Simulation summary

Formula	Space group	System	Theory	Remark	Result	experiment
ordered Mg2Ge0.5Si0.5O4	P3m1	-	DFT-PBEsol	-	mean atomic volume 10.7 Å³ per atom	-
HfSiSe	P4/nmm	(001) in-plane biaxial strain of +2%	DFT-PBE	doubtful: so small a gap may close between the k-points	calculated band gap Eg 0.04 eV	-
InSbSe3	R3m	-	PBEsol+D3	-	calculated smallest direct gap 0.568 eV	InSbSe3 (Pnma): band gap = 0.92 eV (optical measurement)
PbSn9	C2	under an applied pressure of 2 GPa	DFT-PBEsol	-	mean atomic volume 26.4 Å³ per atom	-
Sr2ZrRuO6	I4/m	+3.6% biaxial strain in the (001) plane	DFT-r2SCAN	-	magnetization M 0.20 μB/atom	-
HfO2	Pca2_1	-0.8% axial strain in the [010] direction	HSE06@PBE	-	calculated band gap Eg 6.31 eV	unstrained HfO2 (monoclinic, P21/c): band gap = 5.7 eV
BaTi3O6	P4/mmm	-	DFT-PBEsol	-	lattice constant a 3.921 Å; unit cell dimension c 7.638 Å; ρ 5.330 g/cm³; average distance from each atom to its closest neighbor 2.065 Å	-
Cd5HgS6	Cm	+1.5% biaxial strain in the (001) plane	DFT-PBEsol	-	lattice constant a 21.77 Å; unit-cell parameter b 4.197 Å; unit cell dimension c 7.076 Å; ρ 5.218 g/cm³; average distance from each atom to its closest neighbor 2.537 Å; shortest bond length from Cd to its first coordination sphere 2.533 Å	-
L10 PdFe	P4/mmm	-	CHGNet 0.3.0 (machine-learned potential)	doubtful: it relaxed to a cell whose proportions differ from the given one's by over 8%	c44 33.39 GPa; isotropic Poisson ratio (VRH) 0.426; polycrystalline P-wave velocity 3.874 km s⁻¹; isotropic aggregate VS 1.395 km s⁻¹; Debye temperature (elastic) 196.3 K	-
Ru6AgNi	P-6m2	-	DFT (LDA)	doubtful: it includes the strain energy of another functional's geometry	heat of formation 0.37 eV/atom	-
LaLuO3	P3m1	-	WC	-	hole effective mass (harmonic mean over directions) 1.138 m₀	-
InSe	-	two-dimensional crystal	RPBE	-	ionisation energy 5.84 eV	-
ordered AlP0.75As0.25	Amm2	-	DFT-r2SCAN	-	hole effective mass (harmonic mean over directions) 0.325 m₀	-
BiTaTe4	P-6m2	-	PBE+D3(BJ)	-	mean atomic volume 28.3 Å³ per atom	-
ordered Mg0.75Zn0.25S	Pm-3m	-	PET-OMat-S (machine-learned potential)	-	mean atomic volume 17.6 Å³ per atom	-
Pb3Si5C4	P3m1	-	DFT (LDA)	-	density of states within about 0.4 eV of the Fermi energy 0.201 states/eV per atom	-
O3-NaScO2	-	-	DFT (LDA)	without LO-TO splitting	highest optical phonon frequency at Γ 543 1/cm	-
ordered CsBr0.5I0.5	P4/mmm	-	DFT-PBE	-	low-frequency dielectric constant 9.6	-
Sb2S3	R-3m	-	PET-OMat-S+D3(BJ) (machine-learned potential)	-	VRH shear modulus G 19.93 GPa; aggregate Young's modulus Y (VRH) 50.99 GPa; c11 81.45 GPa; c12 29.43 GPa; c13 24.61 GPa; c33 44.23 GPa	-
LiBGeO4	I-4	+2.4% biaxial strain in the (001) plane	DFT-PBEsol	-	lattice constant a 4.618 Å; unit cell dimension c 6.740 Å; ρ 3.567 g/cm³; average distance from each atom to its closest neighbor 1.599 Å; shortest bond length from O to its first coordination sphere 1.478 Å; maximum distance from O to its first-shell neighbors 1.478 Å	unstrained LiBGeO4 (I-4): a = 4.501, c = 6.898 Å
ScAl2	Fd-3m	cell parameters taken from ErAl2	DFT-PBEsol	-	bulk modulus K 59 GPa	-
Sn2PbSi	R3m	-1% uniaxial strain along [0001]	MACE-MPA-0 (machine-learned potential)	-	mean atomic volume 32.6 Å³ per atom	-
ZnGa2PbO6	P-6m2	-	DFT-r2SCAN	-	calculated band gap Eg 0.00 eV	-
LaCrGe3	P63/mmc	-	DFT-PBEsol	-	magnetization M 0.28 μB/atom	saturation moment per atom = 0.24 μB (hexagonal, magnetization)
KBiRu2O6	P4/mmm	-	MACE-MPA-0 (machine-learned potential)	-	c44 57.60 GPa; isotropic Poisson ratio (VRH) 0.341; polycrystalline P-wave velocity 5.737 km s⁻¹; isotropic aggregate VS 2.815 km s⁻¹; Debye temperature (elastic) 404.2 K	-
ordered Cd0.5Hg0.5S0.5Te0.5	R3m	-	PBEsol+D3	-	mean atomic volume 28.8 Å³ per atom	-
Heusler LuCu2In	Fm-3m	+1.5% shear strain between [110] and [001]	DFT (LDA)	-	density of states within about 0.2 eV of the Fermi energy 0.332 states/eV per atom; average Fermi velocity 7.176 10⁵ m/s	-
InSb	-	-	RPBE	-	mean atomic volume 38.2 Å³ per atom	volume = 34.12 Å³/atom (diffraction)
CoSi2	P4/mmm	-	DFT-PBEsol	-	softest optical mode frequency at q = 0 (negative if unstable) 212.9 1/cm	-
CaCdSSe	Pmm2	-	revPBE	-	softest optical mode frequency at q = 0 (negative if unstable) 48.87 1/cm	-
Sr2FeSO6	Fm-3m	-	DFT-PBEsol	-	mean atomic volume 10.8 Å³ per atom	-
moschelite (HgI)	I4/mmm	at 3 GPa	rev-vdW-DF2	-	hole effective mass (harmonic mean over directions) 0.345 m₀	-